First-principles data

crystal, space group, system, theory, remark, result, experimental value
Ga2TeS, -, "neutral S vacancy defect (v_S) in a sheet, 32-site supercell", r2SCAN+D3(BJ)-ATM, -, computed widest gap in the density of states around EF 0.892 eV; computed energy gap between occupied and unoccupied states 0.892 eV, -
L12 FePd3, No. 221, "substitutional Mn impurity at the Fe site (Mn_Fe), 1 out of 8", HSE, -, DOS near EF (about ±0.4 eV) 0.400 states/eV per atom; spin polarisation in the vicinity of the Fermi level -31.73 %; total spin magnetic moment of the cell 37.02 Bohr magnetons; largest single-site spin moment (m_max) 4.374 Bohr magnetons, -
CaMgAu2, P4/mmm, "(110) surface, 7.2 Å film", r²SCAN, doubtful, DOS near EF (about ±0.2 eV) 0.556 states/eV per atom, -
Ti2CSi MAX phase, -, -, r²SCAN, -, a 3.047 Å; c-axis lattice parameter 12.79 Å, "a = 3.047, c = 12.804 Å (powder XRD)"
Fe2IrRh6, No. 12, -, BEEF-vdW, -, DOS near EF (about ±0.2 eV) 1.244 states/eV per atom; spin polarisation in the vicinity of the Fermi level 21.05 %; largest single-site spin moment (m_max) 2.723 Bohr magnetons, -
tetragonal rutile SnO2, -, -, r²SCAN, -, formation energy per atom -1.90 eV per atom, "formation enthalpy = -580.7 kJ/mol (tetragonal, 298 K)"
Ba3Ti4O9, No. 166, "substitutional Na impurity at the Ba site (Na_Ba) (12-fold site), 1 out of 6", DFT-LDA, doubtful: it includes the strain energy of another functional's geometry, substitution energy 1.86 eV, -
B-Ta2O5, C2/c, "Mn substituting for Ta, 1 in 8", r²SCAN, -, total spin magnetic moment of the cell 2 Bohr magnetons; largest single-site spin moment (m_max) 1.869 Bohr magnetons, -
WPt3Ni (001) surface, No. 15, 8.8 Å thin film, r²SCAN, -, DOS near EF (about ±0.2 eV) 0.833 states/eV per atom, -
Pb2Sn3HgS6, P1, "neutral Hg-on-Pb antisite (site 2 of 2), 36-atom cell, from the pure elements", r²SCAN, doubtful: it includes the strain energy of another functional's geometry, ΔEf 0.89 eV, -
In5P2As3 (100) surface, No. 5, 14.2 Å thin film, HSE, -, IP 4.88 eV, -
Sc4Hf3TaN8, No. 166, -, GGA-PBEsol, -, DOS near EF (about ±0.4 eV) 0.246 states/eV per atom, -
TiPdSi, No. 189, -, PET-MAD-S 1.6 (machine-learned potential), -, formation energy per atom -0.84 eV per atom, -
Ta3Nb2V2N7, No. 156, -, r2SCAN+D3(BJ), -, formation energy per atom -1.35 eV per atom, -
GaSnBi, -, "film, in (110) orientation,, ~12 Å thick", vdW-DF, -, workfunction 3.87 eV, -
K2NiCl4 (100) surface, No. 139, 11.8 Å thin film, PBEsol+DMFT, -, computed band gap 4.62 eV, -
WIr3Co2, -, "film, in (110) orientation,, approximately 8 Å thick, indexed in the unit cell of the ordered structure", HISS, "doubtful: the run may have ended in a false, metastable or unconverged electronic or spin state", net spin moment 0.82 μB/atom, -
Ta4Ru5Zn, No. 123, "neutral Ta vacancy defect (v_Ta) (8-fold site), 40-site supercell", GGA-PBEsol, -, DOS near EF (about ±0.4 eV) 0.598 states/eV per atom, -
SrRuSi3, No. 107, "neutral Ru vacancy defect (v_Ru), 25-site supercell", HSE, -, DOS near EF (about ±0.4 eV) 0.320 states/eV per atom, -
MoW2O8, Amm2, "N substituting for O (site 2 of 6), 12.5% N", GGA-PBEsol, -, DOS near EF (about ±0.4 eV) 0.131 states/eV per atom, -
Nb8Ge, No. 69, -, r2SCAN+rVV10, -, computed band gap 0.00 eV, -
WPO5, No. 15, -, HSE, "doubtful: the cells may differ in a second way, such as a distortion that only some of them made, so their differences needn't come from the stated change", DOS near EF (about ±0.4 eV) 0.257 states/eV per atom, -
Y2SSe2, No. 71, -, GGA-PBEsol, -, "harmonic mean of the directional hole effective masses 0.384 m_0; Hill shear modulus 25.95 GPa; VRH Young's modulus 65.87 GPa; Hill-averaged Poisson ratio 0.269; speed of sound (longitudinal, polycrystalline) 4.246 km/s", -
TaNbNiSi2, No. 8, -, r²SCAN, -, bulk modulus 224 GPa, -
FrVTe2, C2/c, -, GGA-PBEsol, -, mean atomic volume 38.6 Å³/atom, -
MgTiNi4, No. 216, "neutral Ni on the Ti site (Ni_Ti), 24-site supercell", GGA-PBEsol, -, DOS near EF (about ±0.4 eV) 1.014 states/eV per atom, -
Ta5B2Si, Fmmm, -, WC, -, DOS near EF (about ±0.4 eV) 0.345 states/eV per atom, -
K2BiSbS2Se2, No. 8, -, GGA-PBEsol, -, average nearest-neighbor distance around Bi (CN = 6) 2.884 Å; average nearest-neighbor distance around Sb (CN = 6) 2.841 Å, -
Cd5STe4 (010) surface, No. 8, 9.0 Å thin film, HSE, -, computed smallest direct gap 2.228 eV, -
KZn4P3, No. 166, "substitutional Hg impurity at the Zn site (Hg_Zn) (4-fold site), 1 out of 16", r²SCAN, -, substitution energy 0.97 eV, -
Hf2PSe2, No. 166, -, r2SCAN+D3(BJ), -, a 3.695 Å; c-axis lattice parameter 27.60 Å, -
RaGa2SiSe6, P1, -, HSEsol, -, computed widest gap in the density of states around EF 3.126 eV; computed energy gap between occupied and unoccupied states 3.126 eV, -